| Formula | Symmetry | Case | observed | Theory | Remark | Result |
|---|---|---|---|---|---|---|
| AlCu | P4/mmm | +1% biaxial strain in the (110) plane | unstrained AlCu (C2/m): volume = 14.03 Å³/atom (diffraction) | r2SCAN | - | V/N 13.2 Å^3/atom |
| Hf$_{3}$Nb$_{4}$C$_{3}$N$_{4}$ | Cm, No. 8 | - | - | revTPSS | doubtful: it includes the strain energy of another functional's geometry | E$_{f}$ -1.15 eV/atom |
| In$_{2}$CTe | R3m, No. 160 | uniaxial strain ε = +1.5% along [0001] | - | PBE | - | lattice parameter along the a axis 3.992 Å; lattice parameter c 22.38 Å; volumetric mass density 5.955 g cm⁻³; mean distance to the closest neighbouring atom 2.393 Å; shortest Te–neighbor distance in the first coordination shell 2.827 Å; maximum first-shell Te–neighbour separation r$_{max}$ 3.267 Å |
| NaAlTe2 | I4/mcm | +1.5% uniaxial strain along [100] | - | PBE+D4 | - | effective mass of electrons 0.28 m_e |
| Ge2BiSbTe5 | Cm | +3% biaxial strain in the (010) plane | - | PBE | - | maximum first-shell Te–neighbour separation r$_{max}$ 3.693 Å; lattice strain perpendicular to the (010) planes -0.267 % |
| potassium lithium tantalum oxide (KLiTa$_{2}$O$_{6}$) | R3, No. 146 | external pressure of 1.5 GPa | - | PBE | - | mean distance to the closest neighbouring atom 2.013 Å |
| Sn$_{2}$SiGeO$_{8}$ | Pmmm, No. 47 | uniaxial strain ε = +1% along [100] | - | HSE06@PBE | - | calculated E$_{g}$^dir 2.911 eV |
| Y2InGaO6 | P-6m2 | - | - | PBEsol | - | V/N 13.2 Å^3/atom |
| hafnium niobium oxide (Hf$_{3}$NbO$_{8}$) | Pm$\bar{3}$m, No. 221 | external pressure of 3 GPa | - | PBEsol | - | V/N 10.4 Å^3/atom |
| intermetallic Fe$_{2}$CoNi | P$\bar{6}$m2, No. 187 | - | - | PBEsol | doubtful | D(E) averaged from about 0.2 eV below to about 0.2 eV above E$_{F}$ 1.438 states/eV per atom; electron spin polarization in an energy window around E$_{F}$ -5.09 % |
| BiSi$_{2}$NbO$_{8}$ | I$\bar{4}$m2, No. 119 | uniaxial strain ε = +0.75% along [001] | - | HSE06 | - | calculated E$_{gap}$ 2.05 eV |
| Li2PbSb2O7 | I4/mmm | - | - | r2SCAN | - | E$_{f}$ -1.67 eV/atom |
| zinc-blende TiC | F-43m | - | TiC (Fm-3m): volume = 10.13 Å³/atom (diffraction) | PET-MAD-S 1.6 (machine-learned potential) | - | V/N 13.1 Å^3/atom |
| calcium metavanadate | C2/m, No. 12 | - | - | PBE0 | - | calculated E$_{g}$^dir 5.192 eV |
| intermetallic YNi$_{2}$Ga$_{3}$ | P6/mmm, No. 191 | - | - | PBE | - | maximum local spin moment 0.000 μ_B |
| TaNb3As2P2 | Cm | +0.8% uniaxial strain along [100] | - | PET-OMat-S (machine-learned potential) | - | elastic strain energy 0.633 meV atom⁻¹; tension-positive uniaxial stress 1.494 GPa |
| LaFeSi | P4/nmm | +1% uniaxial strain along [110], other dimensions held | - | PBEsol | - | D(E) averaged from about 0.2 eV below to about 0.2 eV above E$_{F}$ 0.887 states/eV per atom; elastic strain energy 1.268 meV atom⁻¹; tension-positive uniaxial stress 2.125 GPa |
| zinc-blende indium monoarsenide | - | under biaxial strain of -1% in the (001) plane | unstrained InAs (zincblende, F-43m): highest zone-centre phonon = 217.4 cm⁻¹ (300 K, polarized micro-Raman) | PBE+D3 | without LO-TO splitting | highest-frequency Γ mode without LO–TO splitting 209 cm^-1 |
| α-trisilicon tetranitride | P31c, No. 159 | - | Si3N4 (amorphous): electron mass = 0.5 m_e (film, approximate value) | PBE | - | effective mass of electrons 0.71 m_e |
| Heusler Co$_{2}$MnGa | Fm$\bar{3}$m, No. 225 | uniaxial strain ε = +1.5% along [110] | unstrained Co2MnGa (Fm-3m): saturation moment per atom = 1.018 μB (single crystal, 5 K, SQUID magnetometry) | PBEsol | - | magnetization M 1.02 Bohr magnetons per atom |
| cobalt metal | Fd$\bar{3}$m, No. 227 | - | Co (hcp, P63/mmc): bulk modulus = 196 GPa (extrapolated to 0 K) | PBE | - | bulk modulus K 188 GPa |
| yttrium ruthenium phosphide (YRu$_{2}$P$_{2}$) | I4/mmm, No. 139 | - | - | PET-OMat-S (machine-learned potential) | - | E$_{f}$ -1.04 eV/atom |
| BaSrZrTiO$_{6}$ | P4$_{2}$/m, No. 84 | - | - | rigid-ion Morse (force field) | doubtful | G$_{H}$ 89.17 GPa; modulus of elasticity (Hill average) 227.9 GPa; highest zone-center phonon frequency of the computed cell 891.4 cm^-1; energy relative to the ordered I$\bar{4}$ structure -2.134 meV atom⁻¹; Hill-averaged Poisson ratio 0.278; longitudinal acoustic velocity (polycrystalline average) 7.139 km s⁻¹ |
| intermetallic Fe$_{6}$Co$_{5}$Ni | Cmmm, No. 65 | under biaxial strain of +0.5% in the (001) plane | - | CHGNet 0.3.0 (machine-learned potential) | doubtful: it relaxed to a cell whose proportions differ from the given one's by over 8% | V/N 11.4 Å^3/atom |
| Pb2ZrSnO6 | P4/mmm | - | - | AM05 | - | calculated E$_{gap}$ 2.36 eV |
| BeLa$_{2}$Sb$_{2}$Te | P$\bar{6}$m2, No. 187 | - | - | rev-vdW-DF2 | - | hole effective mass m$_{h}$* harmonically averaged over directions 0.439 m_e |
| ScGe$_{2}$SbS$_{5}$ | P3m1, No. 156 | - | - | LDA | - | V/N 20.4 Å^3/atom |
| SnGeO$_{4}$ | Cmmm, No. 65 | uniaxial strain ε = +4.5% along [100] | - | PET-MAD-S 1.6 (machine-learned potential) | without LO-TO splitting | highest-frequency Γ mode without LO–TO splitting 777 cm^-1 |
| magnesium cadmium copper oxide (MgCdCu$_{2}$O$_{4}$) | P4mm, No. 99 | - | - | r2SCAN | doubtful | lattice parameter c 6.998 Å |
| copper indium aluminum telluride (Cu$_{2}$InAlTe$_{4}$) | I$\bar{4}$, No. 82 | uniaxial strain ε = +1.2% along [110] | - | LDA | - | calculated E$_{gap}$ 0.40 eV |
| boron antimonide | - | isolated sheet | - | HSE06 | - | electron affinity 4.14 eV |
| GeSi$_{5}$ | Cm, No. 8 | - | - | Tersoff (force field) | - | V/N 22.4 Å^3/atom |